Calculated properties

ZrTiN [Pmn21], neutral Ti vacancy, 24-atom cell, from the pure elements by LDA -> E_f 4.1 eV
AlAs, (110) film, about 14 Å thick, with N for the outermost As by PBEsol -> E_vac − E_F 4.7 eV
orthorhombic Ni₅Co₄Fe₃ [Pmmm] by RPBE -> density of electronic states g(E) within roughly 0.4 eV on either side of the Fermi level 0.841 states/eV per atom, spin polarization near E_F -58.76 %, highest spin magnetic moment among all atomic sites 2.753 μ_B
ε-FeSi [P213] by r²SCAN -> calculated direct band gap 0.333 eV [lab value: smallest direct gap 0.07 eV (cubic FeSi (B20), single crystal, 7 K, spectroscopic ellipsometry)]
cubic boron arsenide(1 1 0) surface [F-43m], film 15.3 angstroms in thickness by r²SCAN+D3(BJ) -> calculated VBM–CBM gap 0.6 eV [lab value: BAs (cubic, F-43m): band gap 2.1 eV (single crystal, (110) face, approximate, interior of cleaved surface, p-type, possible tip-induced band bending, scanning tunnelling spectroscopy)]
δ-tungsten mononitride, Va_{W}⁰, 36-atom simulation cell, W-rich chemical potentials by MACE-MPA-0 (machine-learned potential) -> E_f -0.4 eV
orthorhombic ordered Zr₀.₇₅Ti₀.₂₅O₂ [Fmm2], F_{O} (3-fold site), 1-in-16 replacement by SevenNet-0 (machine-learned potential) -> energy of substitution -0.1 eV
Fe2CoNi [Cmcm] by PET-OMat-S (machine-learned potential) -> lowest zone-center optical phonon frequency (negative if imaginary) 94.94 cm^-1
orthorhombic ordered PtGe₀.₅Si₀.₅ [Pmn2₁] by PBEsol -> average volume per atom 16 Å³/atom
trigonal SnSi₅(11-20) surface [P3m1], hydrogen-terminated film, 7.9 Å thick by HSEsol -> E_vac − E_CBM 3.4 eV
CsPbBr2Cl [P4/mmm] by PBE -> electron effective mass m* 0.23 m₀
hexagonal NbTa₂N₃(10-10) surface [P-62m], film 17.7 angstroms in thickness by PBE -> density of electronic states g(E) within roughly 0.2 eV on either side of the Fermi level 0.302 states/eV per atom
Mg4SnSi3N8 [P-4], neutral H interstitial, 32-atom cell by PBEsol -> net spin magnetization integrated over the cell 0.926 μ_B, highest spin magnetic moment among all atomic sites 0.193 μ_B
cubic TaK₂SbO₆ [Fm-3m] by HSE03 -> calculated maximum bandgap in the neighbourhood of the Fermi energy 4.093 eV, calculated electronic gap between occupied and empty levels 4.093 eV
ordered PbGe₃S₁.₅Se₂.₅, 2D sheet by HSE06 -> E_vac − E_VBM 5.1 eV
gamma-nickel orthosilicate, Ga_{Si}, 1-in-4 replacement by MS2 -> net spin magnetization integrated over the cell 15 μ_B, highest spin magnetic moment among all atomic sites 1.646 μ_B
tetragonal NiRu(1 1 0) surface [P4/mmm], film 5.5 angstroms in thickness by PBE -> calculated VBM–CBM gap 0.0 eV
hexagonal BiBa₃Na₃P₂ [P-6] by SevenNet-l3i5 (machine-learned potential) -> average volume per atom 32 Å³/atom
rhombohedral Y₂Mg [R32] by PBEsol -> lattice parameter a 5.916 Å, unit-cell edge length c 16.75 Å, D_calc 3.966 g/cm^3, mean nearest-neighbour (NN) spacing 3.370 Å, average distance between Y and its 12 nearest neighbours 3.419 Å
MoAlSi [P3212] by PBEsol -> formation energy -0.5 eV/atom
hexagonal hafnium carbide [P6₃/mmc], Sn_{Hf}, 1-in-16 replacement by PBE -> lattice parameter a 3.861 Å, unit-cell edge length c 4.654 Å, mean dopant–neighbour distance over the 5 closest atoms 2.322 Å, relative change in volume per atom 0.243 %
hexagonal diamond silicon by HSE06@PBE -> calculated VBM–CBM gap 1.0 eV [lab value: band gap 1.2 eV (4-layer polytype, optical transmission)]
wurtzite ZnTe [P63mc], (11-20) surface, 10.9 Å film by PBE -> E_vac − E_VBM 5.3 eV [lab value: ZnTe (phase not stated): ionisation energy 5.76 eV (photothreshold)]
orthorhombic ordered InAs₀.₆Sb₀.₄(1 0 0) surface [Imm2], film 6.8 angstroms in thickness by PBE -> E_vac − E_CBM 4.3 eV
monoclinic Sr₃Ge₂As₄ [P2₁/c], P_{As} (site 2 of 4), 1-in-16 replacement by PBEsol -> energy of substitution 0.0 eV
trigonal Cr₂NCl [P3m1] by PET-OMat-S (machine-learned potential) -> average volume per atom 14 Å³/atom
BaSrHf2O6 [I-42m], (100) surface, 5.8 Å film by PBEsol -> mean nearest-neighbour (NN) spacing 2.096 Å, extent of the slab's atomic coordinates along the surface normal 4.700 Å, shortest nearest-neighbor distance 1.920 Å
C49 TiSi2 [Cmcm], (001) surface, 5.4 Å film by SevenNet-l3i5 (machine-learned potential) -> surface energy 1.8 J m-2
orthorhombic palladium diselenide [Pbca], Va_{Se}⁰, supercell size: 24 atoms by rVV10 -> density of electronic states g(E) within roughly 0.4 eV on either side of the Fermi level 0.621 states/eV per atom
L12 FeNi₃(1 1 1) surface [Pm-3m], film 4.1 angstroms in thickness by PBE -> E_vac − E_F 4.9 eV
orthorhombic titanium aluminide [Pmmm], Cd_{Al} (next to 7 Al and 5 Ti), 1-in-12 replacement by PBEsol -> density of electronic states g(E) within roughly 0.4 eV on either side of the Fermi level 0.970 states/eV per atom
beta-cristobalite silica [I-42d], N_{O}, 1-in-16 replacement by r²SCAN -> net spin magnetization integrated over the cell 1 μ_B, highest spin magnetic moment among all atomic sites 0.549 μ_B